{"compound": "Sr₃Mg₄ON₄", "space_group": "R3̄m", "method": "r2SCAN meta-GGA", "net moment [μB per atom]": 0.0}
{"compound": "Hf2GeN", "space_group": "P63/mmc", "method": "r2SCAN meta-GGA", "volume [Å³ per atom]": 15}
{"compound": "BiScO4", "space_group": "I41/a", "method": "r2SCAN meta-GGA", "energy of formation [eV per atom]": -2.0}
{"compound": "Be₄₉C₁₇N₁₀", "space_group": "Cm", "method": "r2SCAN meta-GGA", "volume [Å³ per atom]": 7}
{"compound": "chalcopyrite silver aluminium sulfide", "method": "r2SCAN+rVV10", "volume [Å³ per atom]": 21, "lab value": "volume = 20.80 Å³/atom (diffraction)"}
{"compound": "PtAlSi", "space_group": "F4̄3m", "method": "DFT (PBEsol)", "computed band gap [eV]": 0.0}
{"compound": "Gd₁₆O₂₅", "space_group": "R3", "method": "HSE06 hybrid DFT", "computed least direct gap [eV]": 0.37}
{"compound": "gold", "space_group": "P6₃/mmc", "method": "r2SCAN+rVV10", "shear modulus [GPa]": 22, "Young's modulus [GPa]": 64, "lab value": "Au (Fm-3m): shear modulus = 28.5 GPa (polycrystal, hard-drawn); Au (fcc, Fm-3m): Young's modulus = 82.7 GPa"}